Calculated properties

Crystal & Symmetry & System & Functional & Remark & Result & measured \\
\hline
TaZrSe$_{2}$Te$_{2}$ & No. 164 & - & r2SCAN+rVV10+SOC & - & formation energy per atom -0.98 eV per atom & - \\
Pb3Sn2Se5 & I4/mmm & -0.5% biaxial strain in the (001) plane & MACE-MPA-0 (machine-learned potential) & - & volume 29.0 A^3/atom & - \\
SnAuCu$_{2}$ & No. 123 & - & PET-OMat-S (machine-learned potential) & - & lowest zone-center optical phonon frequency (negative if imaginary) 38.88 cm^-1 & - \\
SnCaTeO$_{6}$ & No. 149 & +2% [1$\bar{1}$00] uniaxial strain & HSE06+BSE & - & binding energy of the first direct exciton 1.031 eV; index of refraction at 589 nm (excitons included) 1.922 & - \\
Hg$_{4}$MgSTe$_{4}$ & No. 44 & - & PBEsol+D3(BJ) & doubtful: it includes the strain energy of another functional's geometry & formation energy per atom -0.25 eV per atom & - \\
ScYAsSb & R3m & - & r2SCAN meta-GGA & - & formation energy per atom -1.47 eV per atom & - \\
Al$_{8}$Ag$_{2}$Ni$_{3}$Rh$_{3}$ & No. 123 & same cell size and shape as Rh$_{3}$Ni$_{3}$Cu$_{2}$Al$_{8}$ & HSEsol & - & density of states N(E) averaged over approximately E$_{F}$ ± 0.4 eV 0.276 states/eV per atom & - \\
InTiF$_{6}$ & No. 166 & - & HISS & - & maximum site-projected spin moment 0.516 μ_B & - \\
InPd$_{2}$Pt$_{3}$ & No. 70 & - & PET-OMAD-S (machine-learned potential) & - & volume 15.4 A^3/atom & - \\
NbGe & No. 71 & uniaxial [100] strain of +1.5%, laterally clamped & r2SCAN meta-GGA & - & density of states N(E) averaged over approximately E$_{F}$ ± 0.2 eV 0.268 states/eV per atom; average v$_{F}$ 3.483 10⁵ m/s; ΔE vs. the undeformed cell 2.143 meV atom⁻¹; uniaxial stress (tension positive) 2.816 GPa & - \\
Y$_{2}$Si$_{2}$S$_{7}$ & No. 12 & - & DFT-LDA & - & harmonic mean of the directional hole effective masses 0.661 mₑ & - \\
Ru$_{2}$Ta$_{2}$SiGe & No. 6 & - & MACE-MPA-0 (machine-learned potential) & without LO-TO splitting & highest Γ-point phonon frequency 306 cm^-1 & - \\
ZnPb$_{2}$O$_{2}$Cl$_{2}$ & No. 12 & same cell size and shape as Sn$_{2}$ZnO$_{2}$Cl$_{2}$ & DFT-LDA & - & harmonic mean of the directional hole effective masses 1.041 mₑ & - \\
Fe$_{2}$YGe$_{2}$ & No. 139 & - & vdW-DF-cx & doubtful: it relaxed to a cell whose proportions differ from the given one's by over 8% & volume 15.7 A^3/atom & - \\
IrLa$_{2}$O$_{5}$ & No. 87 & under an applied pressure of 7.5 GPa & SOGGA & - & density of states N(E) averaged over approximately E$_{F}$ ± 0.4 eV 0.555 states/eV per atom & - \\
C$_{6}$H$_{6}$Br$_{2}$As$_{2}$O & No. 2 & - & r2SCAN+D3(BJ) & - & volume 14.9 A^3/atom & - \\
Zr$_{2}$HfN & No. 65 & - & r2SCAN+rVV10 & doubtful: it includes the strain energy of another functional's geometry & formation energy per atom -1.09 eV per atom & - \\
CuNiPdSb & No. 47 & - & r2SCAN meta-GGA & - & volume 14.4 A^3/atom & - \\
VSSe & P63mc & - & r2SCAN+rVV10 & not the ground state; doubtful & crystallographic density D$_{x}$ 4.814 g/cm³; average nearest-neighbor distance ⟨d$_{NN}$⟩ 2.384 Å; lattice parameter a 3.258 Å; length of lattice vector c 12.16 Å; average nearest-neighbor distance at the 6-coordinate V site 2.407 Å & - \\
CrGeO$_{4}$ & No. 113 & - & MACE-MPA-0 (machine-learned potential) & - & lowest zone-center optical phonon frequency (negative if imaginary) 140.2 cm^-1 & - \\
Mn$_{2}$N & No. 194 & - & r2SCAN meta-GGA & - & bulk modulus B$_{0}$ 347 GPa & - \\
HfMnCu$_{2}$S$_{4}$ & No. 42 & - & HISS & - & net magnetic moment μ 0.00 μB per atom & - \\
Nb$_{4}$B$_{2}$SnSe & No. 187 & - & MACE-MPA-0 (machine-learned potential) & - & lowest zone-center optical phonon frequency (negative if imaginary) 68.10 cm^-1 & - \\
HfCdN$_{2}$ & No. 141 & - & PET-MAD-S 1.6 (machine-learned potential) & - & formation energy per atom -0.95 eV per atom & - \\
C4H5IN2O & P-1 & -4.5% biaxial strain in the (010) plane, other dimensions held & HSE06+BSE & - & binding energy of the first direct exciton 1.527 eV; lowest optically allowed excitonic transition energy 3.975 eV; index of refraction at 589 nm (excitons included) 1.936 & - \\
CuAg$_{2}$PO$_{4}$ & No. 1 & -1.6% [001] uniaxial strain & HSE06 hybrid DFT & - & longest center-to-vertex distance in the Ag coordination polyhedron 2.756 Å & - \\
Ag$_{3}$ZnTi$_{4}$Zr$_{4}$ & No. 107 & - & SevenNet-l3i5 (machine-learned potential) & - & lowest zone-center optical phonon frequency (negative if imaginary) 34.15 cm^-1 & - \\
chalcopyrite GaCuS$_{2}$ & No. 122 & -3% [110] uniaxial strain & GGA-PBEsol & - & electron effective mass m* 0.12 mₑ & unstrained GaCuS2 (I-42d): electron mass 0.13 m_e (phase-shift-difference) \\
Sn$_{3}$Mg$_{3}$Se$_{2}$Te$_{4}$ & No. 12 & uniaxial [001] strain of +3%, laterally clamped & GGA-PBEsol & - & ΔE vs. the undeformed cell 4.947 meV atom⁻¹; uniaxial stress (tension positive) 1.841 GPa & - \\
orthorhombic antiperovskite Ca$_{3}$SiO & No. 62 & under an applied pressure of 4.5 GPa & LC-ωPBE & - & calculated E$_{g}$^dir 4.482 eV & Ca3SiO (Pnma) at ambient pressure: band gap 0.87 eV (powder, diffuse reflectance) \\
Al$_{2}$In$_{2}$PAs$_{3}$ & No. 65 & under an applied pressure of 4 GPa & DFT-LDA & - & calculated E$_{g}$ 0.00 eV & - \\
VHfSi & No. 129 & - & GGA-PBEsol & - & density of states N(E) averaged over approximately E$_{F}$ ± 0.2 eV 0.454 states/eV per atom; G$_{VRH}$ 64.90 GPa; aggregate Young's modulus Y (VRH) 173.2 GPa; stiffness matrix element C11 213.6 GPa; stiffness matrix element C12 202.1 GPa; stiffness matrix element C13 96.77 GPa & - \\